Computed values

Task: estimate the HSE result for a (10-10)-oriented surface of Ti2TaZn6 intermetallic (P6/mmm) (18.9 Å thick).
Answer: calculated energy gap 0.00 eV

Task: estimate the HSE result for the (11-20) surface of Pb4SnS5 (R-3m) (8.3 Å film).
Answer: calculated energy gap 1.60 eV
When bulk Pb0.8Sn0.2S (alloy, Pnma) is measured, the band gap is 1.22 eV (295 K, diffuse reflectance).